Computed values

Formula; Space group; Functional; Refractive index; Δn; experiment
NaScSi2O6 pyroxene; -; r²SCAN, of the electrons alone, at long wavelengths; 1.717; 0.028; refractive index 1.683 (at 589 nm, least principal value, optical measurement)
double perovskite Ca2MgWO6; -; r²SCAN, of the electrons alone, at long wavelengths; 2.020; 0.028; -
LuCuS2 (lutetium copper sulfide); R3m, rhombohedral; r²SCAN, of the electrons alone, at long wavelengths; 2.729; 0.026; -
BaZn2(PO4)2; P21/c, monoclinic; r²SCAN, of the electrons alone, at long wavelengths; 1.624; 0.018; -
β-PbO; -; r²SCAN, of the electrons alone, at long wavelengths; 2.386; 0.209; refractive index 2.61 (mineral optics), size of the birefringence 0.2 (massicot, at 671 nm, greatest minus least index, Li light)
KNa(IO3)2; P21; r²SCAN, of the electrons alone, at long wavelengths; 1.759; 0.105; -
elpasolite Cs2NaInF6; -; r²SCAN, of the electrons alone, at long wavelengths; 1.505; 0.000; -
Ca10V6O25 (calcium vanadium oxide); P-6, hexagonal; r²SCAN, of the electrons alone, at long wavelengths; 1.834; 0.015; -
HoCuSnCl6 (holmium copper tin chloride); P3, trigonal; r²SCAN, of the electrons alone, at long wavelengths; 1.936; 0.058; -
Na2TaSbO6; P21/c, monoclinic; r²SCAN, of the electrons alone, at long wavelengths; 2.055; 0.029; -
NaBiO2 (sodium bismuth oxide); C2/c, monoclinic; r²SCAN, of the electrons alone, at long wavelengths; 2.181; 0.243; -
Al2S3 (aluminum sulfide); R-3c, rhombohedral; r²SCAN, of the electrons alone; 2.537; 0.041; -
Hg2Nb2O7 (mercury niobium oxide); P41212, tetragonal; r²SCAN, of the electrons alone, at long wavelengths; 2.598; 0.014; -
TlAg3S2 (thallium silver sulfide); C2/m, monoclinic; r²SCAN, of the electrons alone, at long wavelengths; 3.089; 0.233; -
CaNbO3(OH); Pca21; r²SCAN, of the electrons alone, at long wavelengths; 2.026; 0.116; -
BaNb2O6 (barium niobium oxide); R3m, rhombohedral; r²SCAN, of the electrons alone, at long wavelengths; 2.186; 0.018; -
YScV2O8 (yttrium scandium vanadium oxide); I-4m2, tetragonal; r²SCAN, of the electrons alone, at long wavelengths; 2.076; 0.202; -
TlInSe2 (thallium indium selenide); P63/mmc, hexagonal; r²SCAN, of the electrons alone, at long wavelengths; 3.260; 0.463; TlInSe2 (I4/mcm): refractive index 3.26 (at 1150 nm, along c, Sellmeier fit to earlier ellipsometry data)
Er5Sc11O24 (erbium scandium oxide); P-1, triclinic; PBEsol, of the electrons alone, at long wavelengths; 2.115; 0.014; -
cubic RbMgF3; -; r²SCAN, of the electrons alone, at long wavelengths; 1.464; 0.000; -
B2 KF; -; r²SCAN, of the electrons alone, at long wavelengths; 1.453; 0.000; KF (cubic, Fm-3m): refractive index 1.38 (single crystal, at 300 nm, 298 K)
Na2SiN2; Pbcn, orthorhombic; r²SCAN, of the electrons alone, at long wavelengths; 1.855; 0.209; -
CsBaLaF6 (cesium barium lanthanum fluoride); I4mm, tetragonal; r²SCAN, of the electrons alone, at long wavelengths; 1.522; 0.020; -
Sr7Cl2F12; P-6; r²SCAN, of the electrons alone, at long wavelengths; 1.568; 0.005; -
RbBO2; Fd-3m; r²SCAN, of the electrons alone, at long wavelengths; 1.786; 0.000; -
RbB5C; P4/nmm, tetragonal; r²SCAN, of the electrons alone, at long wavelengths; 2.437; 0.035; -
ThNBr; P4/nmm, tetragonal; r²SCAN, of the electrons alone; 2.320; 0.246; -
La2MoO6 (lanthanum molybdenum oxide); I41/acd, tetragonal; r²SCAN, of the electrons alone, at long wavelengths; 2.052; 0.019; -
CaB2O4(I); -; r²SCAN, of the electrons alone, at long wavelengths; 1.651; 0.129; -
RbBe2(BO3)F2; R32, rhombohedral; r²SCAN, of the electrons alone, at long wavelengths; 1.470; 0.071; size of the birefringence 0.073 (at 694.3 nm)
Ca2TiO4 (calcium titanium oxide); Pbca, orthorhombic; r²SCAN, of the electrons alone, at long wavelengths; 2.136; 0.059; -
WSI; F-43m, cubic; r²SCAN, of the electrons alone; 2.857; 0.000; -